Calculated properties

Crystal, Symmetry, Case, measured, Theory, Result
trigonal ScInCu2O4, P-3m1, on the lattice of Cu2InAlO4, -, PBE, c33 466.4 GPa; c44 8.58 GPa; ν_H 0.412
tetragonal ZrSiO, P4/nmm, -, -, PBEsol, c33 427.8 GPa; c44 101.8 GPa; ν_H 0.237; longitudinal sound velocity v_l (polycrystalline) 7.743 km s⁻¹; polycrystalline transverse sound velocity 4.547 km s⁻¹; Debye temperature (elastic) 637.9 K
cubic nickel(II) sulfide, Fm-3m, -, "NiS (P63/mmc): Debye temperature = 373 K (calorimetric, low-temperature heat capacity)", LDA, c33 214.9 GPa; c44 91.63 GPa; ν_H 0.348; longitudinal sound velocity v_l (polycrystalline) 6.319 km s⁻¹; polycrystalline transverse sound velocity 3.048 km s⁻¹; Debye temperature (elastic) 443.3 K
tetragonal HgMgSe2, P-4m2, on the lattice of CdHgSe2, -, LDA, c33 58.11 GPa; c44 19.33 GPa; ν_H 0.367; longitudinal sound velocity v_l (polycrystalline) 3.420 km s⁻¹; polycrystalline transverse sound velocity 1.565 km s⁻¹; Debye temperature (elastic) 173.4 K
BiInSe2Te, R3m, -, -, PBEsol+D3, c33 64.68 GPa; c44 20.68 GPa; ν_H 0.336
tetragonal ZnMg3O4, P4/mmm, -, -, PBEsol, c33 289.0 GPa; c44 126.6 GPa; ν_H 0.230; longitudinal sound velocity v_l (polycrystalline) 8.413 km s⁻¹; polycrystalline transverse sound velocity 4.985 km s⁻¹; Debye temperature (elastic) 777.6 K
trigonal Cd2CaSb2, P-3m1, -, -, r2SCAN, c33 72.27 GPa; c44 16.00 GPa; ν_H 0.289; longitudinal sound velocity v_l (polycrystalline) 3.566 km s⁻¹; polycrystalline transverse sound velocity 1.942 km s⁻¹; Debye temperature (elastic) 209.9 K
hexagonal MoWN2, P63/mmc, -, -, LDA, c33 862.4 GPa; c44 239.0 GPa
hexagonal sodium telluride, P63/mmc, -, -, PBE, c33 23.44 GPa; c44 10.36 GPa
trigonal AlGa2N3, P3m1, -, -, PBE, c33 385.4 GPa; c44 92.96 GPa; ν_H 0.248; empirical Vickers hardness estimate 16.32 GPa; longitudinal sound velocity v_l (polycrystalline) 7.982 km s⁻¹; polycrystalline transverse sound velocity 4.619 km s⁻¹
HgI2-type zinc chloride, -, -, -, LDA, c33 44.03 GPa; c44 15.86 GPa; ν_H 0.355
trigonal Hf2S3Se, P3m1, -, -, PBE+D3(BJ), c33 44.12 GPa; c44 12.49 GPa; ν_H 0.211
beta-copper(I) chloride, -, -, "CuCl (F-43m): Debye temperature = 180.4 K (from elastic constants); CuCl (zincblende, F-43m): Poisson's ratio = 0.396 (Hill average from single-crystal stiffnesses, ultrasonic pulse), longitudinal speed of sound = 3.512 km/s (Hill average from single-crystal stiffnesses, ultrasonic pulse), transverse speed of sound = 1.456 km/s (Hill average from single-crystal stiffnesses, ultrasonic pulse)", GFN1-xTB (tight binding), c33 87.26 GPa; c44 10.56 GPa; ν_H 0.403; longitudinal sound velocity v_l (polycrystalline) 4.388 km s⁻¹; polycrystalline transverse sound velocity 1.770 km s⁻¹; Debye temperature (elastic) 216.5 K
CdZnTe2, P3m1, -, -, r2SCAN, c33 87.92 GPa; c44 15.35 GPa; ν_H 0.317; longitudinal sound velocity v_l (polycrystalline) 3.463 km s⁻¹; polycrystalline transverse sound velocity 1.792 km s⁻¹; Debye temperature (elastic) 188.9 K
trigonal AlB2P2As, P3m1, -, -, PBE, c33 286.9 GPa; c44 72.77 GPa; ν_H 0.195; empirical Vickers hardness estimate 12.89 GPa; longitudinal sound velocity v_l (polycrystalline) 8.218 km s⁻¹; polycrystalline transverse sound velocity 5.058 km s⁻¹
trigonal PbAg2GeO4, P-3m1, -, -, LDA, c33 321.4 GPa; c44 11.13 GPa
tetragonal Zr3HfO8, P-42m, -, -, PBEsol, c33 316.7 GPa; c44 31.65 GPa
trigonal SnGePb4, P3m1, -, -, r2SCAN, c33 58.33 GPa; c44 13.51 GPa; ν_H 0.315; longitudinal sound velocity v_l (polycrystalline) 2.675 km s⁻¹; polycrystalline transverse sound velocity 1.389 km s⁻¹; Debye temperature (elastic) 138.2 K
BaAg2Se2, I4/mmm, -, -, PBEsol, c33 90.11 GPa; c44 17.49 GPa; ν_H 0.328; longitudinal sound velocity v_l (polycrystalline) 3.490 km s⁻¹; polycrystalline transverse sound velocity 1.766 km s⁻¹; Debye temperature (elastic) 205.0 K
trigonal SnGe2S3, P3m1, -, -, PBE, c33 35.10 GPa; c44 27.56 GPa; ν_H 0.251; longitudinal sound velocity v_l (polycrystalline) 3.874 km s⁻¹; polycrystalline transverse sound velocity 2.233 km s⁻¹; Debye temperature (elastic) 260.9 K
CdZnS2, P3m1, -, -, PBEsol, c33 127.6 GPa; c44 18.70 GPa
trigonal AlZnLiF6, P312, -, -, PBEsol, c33 145.8 GPa; c44 51.96 GPa; polycrystalline transverse sound velocity 3.485 km s⁻¹; Debye temperature (elastic) 536.1 K
2H-CuInO2, P63/mmc, -, -, r2SCAN+D4, c33 357.7 GPa; c44 17.98 GPa; ν_H 0.374; longitudinal sound velocity v_l (polycrystalline) 5.513 km s⁻¹; polycrystalline transverse sound velocity 2.473 km s⁻¹; Debye temperature (elastic) 348.2 K
hexagonal AlY2ScO6, P-6m2, -, -, PBE, c33 239.0 GPa; c44 97.43 GPa; ν_H 0.300; longitudinal sound velocity v_l (polycrystalline) 7.606 km s⁻¹; polycrystalline transverse sound velocity 4.064 km s⁻¹; Debye temperature (elastic) 576.4 K